B4N3As (Pmm2), (100) biaxial strain, ε = +0.5%; PBEsol; lattice parameter a: 2.738 angstrom; b: 5.661 angstrom; c: 3.914 angstrom; crystal density: 4.384 g/cc; average distance from each atom to its closest neighbor: 1.652 angstrom; minimum first-shell coordination distance d_min of B: 1.570 angstrom
2H-SiC (P6_3mc); LDA; theoretical band gap: 2.17 eV; vs lab value: band gap 3.2 eV (2H)
defect chalcopyrite CdAl2Te4, +3% (001) biaxial strain, out-of-plane dimension fixed; RPBE+D3; reciprocal of the direction-averaged inverse hole effective mass: 0.338 m0
HfZrS2Se2 (Pm); PBE+D3(BJ); theoretical smallest direct gap: 0.621 eV
ordered In0.75Ga0.25Te (P3m1), -3% (0001) biaxial strain, out-of-plane dimension fixed; HSE06@PBE; theoretical band gap: 1.06 eV
TlCuZrN2 (P-4m2); LDA; formation enthalpy: -0.43 eV/atom
SbNbCl8 (C2/m), at 0.5 GPa; PBE+D3(BJ); V/N: 25.8 Å³ per atom
ReMoS2Te2 (P3m1), (0001) biaxial strain, ε = -1%; PBE+D3(BJ); electronic DOS in a window of about ±0.2 eV centered on the Fermi energy: 0.411 states/eV per atom; strain energy Es: 2.414 meV atom⁻¹; average in-plane stress (σxx + σyy)/2 (tensile > 0): -1.813 GPa
Ag3Cu3Sn2 (Pm), under uniaxial strain of +1% in the [100] direction; PBE (remark: doubtful: the k-mesh, or the interpolation on it, may be too coarse); electronic DOS in a window of about ±0.2 eV centered on the Fermi energy: 0.258 states/eV per atom
ordered Sn0.25Si0.75O2 (C2), uniaxial ε_[010] = +3%, ε⊥ = 0; PBEsol (remark: doubtful); reciprocal of the direction-averaged inverse hole effective mass: 4.913 m0
Cs2LiInCl6 (Fm-3m); r2SCAN (remark: without LO-TO splitting); top zone-centre optical mode: 283 1/cm; vs lab value: Cs2LiInCl6 (R-3m): highest zone-centre phonon 321 cm⁻¹ (powder, Raman)
Fe6AuSn4 (R-3m); PBEsol; electronic DOS in a window of about ±0.4 eV centered on the Fermi energy: 0.674 states/eV per atom; degree of spin polarisation around EF: -32.29 %; max. atomic spin moment ms: 2.168 μB
Sb2OS2, sheet; LAK; ionization potential: 5.56 eV
FeBr3 (R-3); rVV10; theoretical smallest direct gap: 0.409 eV
K2CoNiF6 (P4/mmm); PBEsol (remark: doubtful: the run may have ended in a false, metastable or unconverged electronic or spin state); net magnetization: 0.34 μB per atom
PbSiAs2 (R3m); SCAN; V/N: 27.1 Å³ per atom